Simulation summary

| compound | symmetry | system | functional | remark | result | experiment |
|---|---|---|---|---|---|---|
| Hg-Ag compound Hg3Ag | Pmm2, no. 25 | on the lattice of Au3Ag | WC | - | density of states within about 0.2 eV of the Fermi level 0.223 states/eV per atom | - |
| PtSe2 | Pnnm | - | rMS-RPBEl | - | density of states within about 0.2 eV of the Fermi level 0.483 states/eV per atom | - |
| Ta-In compound TaIn2 | P6_222, no. 180 | - | r²SCAN+SOC | - | density of states within about 0.2 eV of the Fermi level 0.637 states/eV per atom | - |
| MnNi3Cu3 | I4mm | - | PBEsol | - | density of states within about 0.2 eV of the Fermi level 1.104 states/eV per atom; spin polarisation near the Fermi level -48.41 %; largest spin moment on one atom 2.679 μB | - |
| La3Pt2N3P2 | I4/mmm | - | optB88-vdW | - | density of states within about 0.2 eV of the Fermi level 0.344 states/eV per atom | - |
| Au-Cd-Sn-Bi compound AuCd2SnBi | P3m1, no. 156 | - | r²SCAN+rVV10 | - | density of states within about 0.2 eV of the Fermi level 0.430 states/eV per atom | - |
| vanadium molybdenum germanide V3Mo3Ge2 | Pmm2, no. 25 | - | LDA | - | density of states within about 0.2 eV of the Fermi level 0.422 states/eV per atom | - |
| Mo-Fe compound MoFe5 | P-62m, no. 189 | - | PBEsol | - | density of states within about 0.2 eV of the Fermi level 1.079 states/eV per atom; spin polarisation near the Fermi level -4.75 %; largest spin moment on one atom 0.750 μB | - |
| Ba2PtCuSb2 | P-6m2 | - | HSE06 | - | density of states within about 0.2 eV of the Fermi level 0.268 states/eV per atom | - |
| D019 Ti3Sn | P63/mmc | - | LDA | - | density of states within about 0.2 eV of the Fermi level 1.099 states/eV per atom | - |
| molybdenum tin selenide MoSn3Se8 | - | nanosheet | PBEsol | not the ground state | density of states within about 0.2 eV of the Fermi level 0.358 states/eV per atom; spin polarisation near the Fermi level 49.76 %; largest spin moment on one atom 0.519 μB | - |
| strontium silver titanium selenide Sr2Ag2TiSe5 | C2/m, no. 12 | - | PBEsol | - | density of states within about 0.2 eV of the Fermi level 0.122 states/eV per atom | - |
| CdPbAsSb | I2_12_12_1, no. 24 | - | OFR2 | - | density of states within about 0.2 eV of the Fermi level 0.106 states/eV per atom | - |
| rubidium cobalt selenide RbCo2Se2 | I4/mmm, no. 139 | on the lattice of CsCo2Se2 | MS-PBEl | doubtful: it relaxed to a cell whose proportions differ from the given one's by over 8% | density of states within about 0.2 eV of the Fermi level 0.348 states/eV per atom; spin polarisation near the Fermi level -21.84 %; largest spin moment on one atom 2.214 μB | unstrained RbCo2Se2 (I4/mmm): ordered moment = 0.59 μB (single crystal, for Co, SQUID-VSM magnetisation) |
| BaZrPd2Sb2 | P-3m1 | +1.5% biaxial strain in the (0001) plane | SCAN | - | density of states within about 0.2 eV of the Fermi level 0.471 states/eV per atom | - |
| Sc5Sb4Se | I4/m | on the lattice of Sc5Sb4Te | r²SCAN+SOC | - | density of states within about 0.2 eV of the Fermi level 0.278 states/eV per atom | - |